{"formula": "Hf2Mo2C3N", "sg": "R3m", "xc": "DFT (PBEsol)", "remark": "doubtful: it includes the strain energy of another functional's geometry", "formation energy from the elements [eV atom⁻¹]": -0.70}
{"formula": "NbPtS2Se2", "sg": "P3m1", "xc": "r²SCAN+D3(BJ)", "formation energy from the elements [eV atom⁻¹]": -0.76}
{"formula": "Li5VO4F", "sg": "Cm", "xc": "PBE+U", "formation energy from the elements [eV atom⁻¹]": -2.48}
{"formula": "PtCoAl", "sg": "P3m1", "xc": "r²SCAN+rVV10", "remark": "doubtful: it includes the strain energy of another functional's geometry", "formation energy from the elements [eV atom⁻¹]": -0.29}
{"formula": "CoCaCr4O8", "sg": "F-43m", "xc": "DFT (PBEsol)", "remark": "not the ground state", "formation energy from the elements [eV atom⁻¹]": -1.95}
{"formula": "ordered WSe1.25Te0.75", "sg": "Cm", "xc": "DFT (PBE)", "remark": "doubtful: it includes the strain energy of another functional's geometry", "formation energy from the elements [eV atom⁻¹]": -0.28}
{"formula": "InAl2As2Sb", "sg": "Imm2", "xc": "DFT (PBEsol)", "formation energy from the elements [eV atom⁻¹]": -0.25}
{"formula": "Y3Ag4", "sg": "R-3", "xc": "DFT (PBEsol)", "formation energy from the elements [eV atom⁻¹]": -0.32}
{"formula": "Mo4S3Se4Te", "sg": "P3m1", "xc": "MACE-MPA-0 (machine-learned potential)", "remark": "doubtful: it includes the strain energy of another functional's geometry", "formation energy from the elements [eV atom⁻¹]": -0.66}
{"formula": "In5P2As3", "sg": "Imm2", "xc": "PET-MAD-S 1.6 (machine-learned potential)", "formation energy from the elements [eV atom⁻¹]": -0.37}
{"formula": "AlB6N7", "sg": "Fmm2", "xc": "DFT (LDA)", "remark": "doubtful: it includes the strain energy of another functional's geometry", "formation energy from the elements [eV atom⁻¹]": -1.42}
{"formula": "IrNi3Si4", "sg": "Pm", "xc": "DFT (LDA)", "formation energy from the elements [eV atom⁻¹]": -0.65}
{"formula": "Sr2SeSO2", "sg": "R3m", "xc": "DFT (PBEsol)", "formation energy from the elements [eV atom⁻¹]": -1.76}
{"formula": "Mo3SnS8", "sg": "P-6m2", "xc": "PET-OMAD-S (machine-learned potential)", "remark": "doubtful: it includes the strain energy of another functional's geometry", "formation energy from the elements [eV atom⁻¹]": -0.69}
{"formula": "HfWN2", "sg": "P4/mmm", "xc": "DFT (PBEsol)", "formation energy from the elements [eV atom⁻¹]": -0.91}
{"formula": "Hf5ZrN6", "sg": "C2/m", "xc": "DFT (LDA)", "remark": "doubtful: it includes the strain energy of another functional's geometry", "formation energy from the elements [eV atom⁻¹]": -2.41}
{"formula": "Rb2GdAgI6", "sg": "Fm-3m", "xc": "PBE+U", "formation energy from the elements [eV atom⁻¹]": -1.41}
{"formula": "ordered Sn0.75Ge0.25O", "sg": "Cm", "xc": "MACE-MPA-0 (machine-learned potential)", "remark": "doubtful: it includes the strain energy of another functional's geometry", "formation energy from the elements [eV atom⁻¹]": -1.33}
{"formula": "Ca2ScNbO6", "sg": "Pmm2", "xc": "DFT (PBE)", "formation energy from the elements [eV atom⁻¹]": -3.01}
{"formula": "In5AlSb6", "sg": "P-4m2", "xc": "DFT (PBEsol)", "formation energy from the elements [eV atom⁻¹]": -0.07}
{"formula": "V3CoAg3O8", "sg": "P-1", "xc": "PBE+U", "formation energy from the elements [eV atom⁻¹]": -1.70}
{"formula": "YScGa2N4", "sg": "R-3m", "xc": "DFT (PBE)", "remark": "doubtful: it includes the strain energy of another functional's geometry", "formation energy from the elements [eV atom⁻¹]": -1.00}
{"formula": "YTaO2S2", "sg": "R-3m", "xc": "SevenNet-0 (machine-learned potential)", "formation energy from the elements [eV atom⁻¹]": -1.96}
{"formula": "PtSi", "sg": "P213", "experimental value": "PtSi (Pnma): formation enthalpy = -120 kJ/mol, or -0.62 eV/atom (298.15 K)", "xc": "DFT (PBE)", "formation energy from the elements [eV atom⁻¹]": -0.47}